First-principles data

Calculations on SrCoAsO6 (P312) with r2SCAN+rVV10 yield a largest atomic spin magnetic moment of 1.333 Bohr magnetons.
Calculations on a neutral Ga monovacancy (next to 3 As and 1 Te) in Ga5As3Te3 (Pmm2, no. 25) (supercell of 66 atoms) with r²SCAN yield a mean density of states in a window of roughly ±0.4 eV centred on EF of 0.100 states/eV per atom.
Calculations on Si substituting for Mn in Cu2Sb-type MnAlGe (P4/nmm) (1 in 8) with r²SCAN yield a mean density of states in a window of roughly ±0.4 eV centred on EF of 0.305 states/eV per atom, a spin polarisation of the electronic states near the Fermi level of 23.44 %, a total spin magnetic moment of the cell of 17.96 Bohr magnetons and a largest atomic spin magnetic moment of 3.048 Bohr magnetons.
With PET-MAD-S 1.6 (machine-learned potential), we obtain for La8PtAu2 (C2/m, no. 12) a Voigt–Reuss–Hill shear modulus of 6.62 GPa, a VRH Young's modulus of 18.64 GPa, a ν_VRH of 0.408, a longitudinal wave speed cL in a polycrystal of 2.240 km/s, an aggregate shear-wave velocity VS of 0.884 km/s and a ΘD (elastic) of 95.68 K.
Calculations on FrKCl2 (R-3m, no. 166) with HLE16 yield a one-third of the trace of the high-frequency dielectric tensor of 2.013, a polarization-averaged long-wavelength refractive index of 1.419 and a linear birefringence (e-ray index minus o-ray index) of 0.005.
Calculations on a neutral Nb vacancy in Rb3NbSeTe3 (R3m) (32-atom cell, from the pure elements) with AM05 (remark: doubtful: it includes the strain energy of another functional's geometry) yield an energy of formation of 2.49 eV.
With r²SCAN, we obtain for Zr6MnZn5 (Immm, no. 71) an atomic volume of 18.0 Å^3/atom.
With HSE06, we obtain for CaN6 (Fddd, no. 70) a lattice parameter a of 5.923 Å, a b-axis length of 11.09 Å and a c of 11.46 Å. As measured, it has a = 5.954, b = 11.036, c = 11.331 Å (single crystal, single-crystal X-ray diffraction, on the paper's own axes).
With HSE12, we obtain for LaYO3 (P6/mmm) a calculated Eg of 3.60 eV.
With PBEsol, we obtain for the (0 1 0) YHOSe surface (P2_1/m, no. 11) (d_slab = 17.8 Å) an IP of 4.79 eV.
With MS-PBEl, we obtain for Cr6AlP (Pm-3, no. 200) a mean density of states in a window of roughly ±0.4 eV centred on EF of 0.660 states/eV per atom.
Calculations on neutral antisite Pt on the Ir sublattice in BaPtIrGe2 (I-4m2, no. 119) (relative to the pure elements, supercell of 25 atoms) with rev-vdW-DF2 (remark: doubtful: it includes the strain energy of another functional's geometry) yield an energy of formation of -0.24 eV.
With PBEsol, we obtain for C on the N site (site 8 of 8) in ordered Ga0.75Al0.25N (P3m1, no. 156) (C doping level: 4.17%) (remark: doubtful: the moment doesn't fit the electron count, so bands are partly filled on this k-mesh) a total spin magnetic moment of the cell of 0.798 Bohr magnetons and a largest atomic spin magnetic moment of 0.209 Bohr magnetons.
With PBEsol, we obtain for Sc3Zn7Ga2 (C2/m) a mean density of states in a window of roughly ±0.4 eV centred on EF of 0.619 states/eV per atom, a Voigt–Reuss–Hill shear modulus of 50.06 GPa, a VRH Young's modulus of 127.0 GPa, a ν_VRH of 0.269, a longitudinal wave speed cL in a polycrystal of 5.015 km/s and an aggregate shear-wave velocity VS of 2.821 km/s.
Calculations on ZnCd2Hg4STe6 (Cm, no. 8) with HSE06 yield an average distance from Cd to its 4 nearest neighbors of 2.783 Å and an average distance from Zn to its 4 nearest neighbors of 2.679 Å.
With mBEEF, we obtain for the (100) surface of TbAg2Si2 (I4/mmm) (4.1 Å film) a workfunction of 4.15 eV.
Calculations on neutral antisite Pd on the Ga sublattice (site 1 of 3) in Ba2PdAu3Ga4 (P-4m2, no. 115) (relative to the pure elements, supercell of 30 atoms) with PBEsol yield an energy of formation of 0.34 eV.
With HISS, we obtain for the (1 0 0) ZrMoSi surface (Pnma, no. 62) (d_slab = 6.9 Å) a workfunction of 2.67 eV.
With WC, we obtain for the (0 1 0) Pd13Si2 surface (P-1, no. 2) (d_slab = 12.0 Å) (remark: doubtful: it includes the strain energy of another functional's geometry) a specific surface energy of 1.84 J/m².
With EAM (force field), we obtain for the (1 0 0) FeCoPt surface (Imm2, no. 44) (d_slab = 6.6 Å) a specific surface energy of 2.68 J/m².
With PBEsol, we obtain for the (110) surface of PdAu2Sn4 (C2/m) (3.9 Å film) (remark: doubtful) a mean density of states in a window of roughly ±0.2 eV centred on EF of 0.518 states/eV per atom.
Calculations on CaTlSbCl6 (P312, no. 149) with SevenNet-l3i5 (machine-learned potential) yield an E_form of -1.46 eV/atom.
Calculations on a neutral Cu monovacancy (next to 5 Cu, 4 Ga and 2 Sc) in Sc3Cu6Ga5 (C2/m, no. 12) (relative to the pure elements, supercell of 28 atoms) with HSE06 (remark: doubtful: it includes the strain energy of another functional's geometry) yield an energy of formation of 1.05 eV.
With HSE06, we obtain for a neutral Bi vacancy in Ba5Bi2P (P-1) (32-atom cell, from the pure elements) (remark: doubtful: it includes the strain energy of another functional's geometry) an energy of formation of 3.33 eV.
With HSE06, we obtain for a (11-20) slab of Ag3Al (ca. 9 Å thick, outermost silver exchanged for zinc) (remark: doubtful) a mean density of states in a window of roughly ±0.2 eV centred on EF of 0.168 states/eV per atom.
With PBEsol, we obtain for K2CuO2 (I4/mmm, no. 139) a minimum optical phonon frequency ω_min at the Γ point (imaginary modes negative) of 88.55 cm^-1.
With PBEsol, we obtain for MoPt2Cu (P4/mmm, no. 123) a ΘD (elastic) of 376.2 K.
With r²SCAN, we obtain for the (0 1 0) Ba2Se3 surface (P-1, no. 2) (d_slab = 19.6 Å) a specific surface energy of 0.46 J/m².
Calculations on a (110) film of CaPtZn3 (about 10 Å thick ({112} on the underlying tetragonal axes), with Ba for the outermost Ca) with PBEsol yield a workfunction of 2.90 eV.
With r²SCAN, we obtain for the (100) surface of ScCoC2 (P4/nmm) (5.0 Å film) a mean density of states in a window of roughly ±0.2 eV centred on EF of 0.551 states/eV per atom.
Calculations on Sc on the Zn site in zinc telluride (ZnTe) (F-43m, no. 216) (1 out of 16) with B3PW91 (remark: doubtful: the moment doesn't fit the electron count, so bands are partly filled on this k-mesh) yield a calculated max. energy gap near EF of 2.128 eV, a calculated HOMO-LUMO gap of 0.000 eV, a total spin magnetic moment of the cell of 0.750 Bohr magnetons and a largest atomic spin magnetic moment of 0.460 Bohr magnetons. Experimentally, undoped ZnTe (F-43m) has a band gap of 2.26 eV.
Calculations on the (0 1 0) La6Co2N surface (C2/m, no. 12) (d_slab = 7.7 Å) with r²SCAN yield a mean density of states in a window of roughly ±0.2 eV centred on EF of 1.122 states/eV per atom.